Computed values

According to PET-MAD-S 1.6 (machine-learned potential), CsAgF$_{2}$ [P4/mmm, No. 123] (remark: without LO-TO splitting) has a highest optical phonon frequency at Γ of 290 1/cm. According to MACE-MPA-0 (machine-learned potential), Mg$_{2}$FeH$_{6}$ [Fm$\bar{3}$m, No. 225] (remark: without LO-TO splitting) has a highest optical phonon frequency at Γ of 1912 1/cm. In experiments on Mg2FeH6 (Fm-3m), the highest zone-centre phonon is 1873 cm⁻¹ (Raman and inelastic neutron scattering).